First-principles data

Y3Si6N11 [P4bm], at 3 GPa by GFN1-xTB (tight binding) -> calculated band gap 0.51 eV
Pt6GeSi2 [P-62m] by PET-OMat-S (machine-learned potential) (remark: without LO-TO splitting) -> maximum zone-center phonon frequency (no LO-TO splitting) 372 cm^-1
ZrTiO4 [I-4m2] by GW (G₀W₀@PBEsol) -> calculated band gap 3.92 eV; vs measured: ZrTiO4 (alloy, Pbcn): band gap 3.65 eV (diffuse reflectance at room temperature)
Mg₂AgGe (magnesium silver germanide) [F4̄3m, no. 216] by GGA-PBE -> E_f 0.01 eV atom⁻¹